When an isolated sheet of Sb2Te3 is calculated with HSE06@PBE, the calculated minimum vertical band gap is 1.261 eV.
We ran MACE-MPA-0 (machine-learned potential) on Bi2RuAlO6 in P4/mmm and found that its E_form is -1.50 eV per atom.
We ran DFT (PBE) on Mo2TiC3 in No. 187 (+1.5% isotropic strain within the (0001) plane) and found that its density of states within about 0.4 eV of the Fermi energy is 0.456 states/eV per atom, its strain-induced change in total energy is 8.472 meV per atom and its mean in-plane normal stress in the tension-positive convention is 8.994 GPa.
When InAuBr2 in P3m1 is calculated with PBE+D3(BJ), the mean atomic volume is 29.0 Å^3/atom.
When AlB3Sb2P2 in No. 25 is calculated with PBE+D3(BJ), the crystal density is 3.917 g cm⁻³, the mean nearest-neighbor separation is 1.999 Å, the a is 3.481 Å, the b lattice parameter is 6.787 Å, the lattice parameter c is 6.547 Å and the mean radius of the first coordination shell around the antimony site is 2.196 Å.
We ran optB86b-vdW on Pt2Zr2SSe7 in No. 156 (remark: doubtful: it includes the strain energy of another functional's geometry) and found that its E_form is -0.91 eV per atom.
We ran PBE+D3(BJ) on LiOH in P4/nmm (+1.5% uniaxial strain along [100]) and found that its static dielectric constant ε_0 is 7.0.
We ran DFT (PBE) on Sb2SC in No. 194 and found that its density of states within about 0.2 eV of the Fermi energy is 0.253 states/eV per atom.
When CuNaS in No. 129 (+2% isotropic strain within the (001) plane) is calculated with DFT-LDA, the lowest zone-center optical phonon frequency (negative if imaginary) is 74.01 1/cm.
When NiAs-type CrSb (spin-paired calculation) is calculated with DFT (PBEsol), the mean atomic volume is 18.0 Å^3/atom. Experiment gives CrSb (P63/mmc) a volume of 19.88 Å³/atom (diffraction).
We ran PBE+D3(BJ) on Au2Sr in No. 191 (-1.5% isotropic strain within the (0001) plane) and found that its mean atomic volume is 24.6 Å^3/atom. Experiment gives unstrained Au2Sr (Imma) a volume of 24.15 Å³/atom (diffraction).
When TiHf2N3 in No. 10 is calculated with DFT (PBE), the crystal density is 11.17 g cm⁻³, the mean nearest-neighbor separation is 2.207 Å, the a is 5.469 Å, the b lattice parameter is 3.153 Å, the lattice parameter c is 7.708 Å and the β (conventional cell) is 90.01 °.
We ran DFT (PBEsol) on Ti2Si3C5 in No. 156 (-0.5% strain applied along the [0001] axis) (remark: doubtful) and found that its mean clamped-ion dielectric constant is 11.73 and its n_avg (long-wavelength limit, mean over directions) is 3.425.
When dhcp Al is calculated with EAM (force field), the bulk modulus B is 72 GPa. Experimentally, Al (Fm-3m) has a bulk modulus of 75 GPa (adiabatic).
We ran DFT-LDA on GeSi3O8 in No. 143 (+1.6% strain applied along the [0001] axis) and found that its hole effective mass (harmonic mean over directions) is 1.804 mₑ.
We ran HSE03 on NbBiLi2O6 in No. 225 (using the Li2TaNbO6 cell parameters) and found that its calculated minimum vertical band gap is 2.999 eV.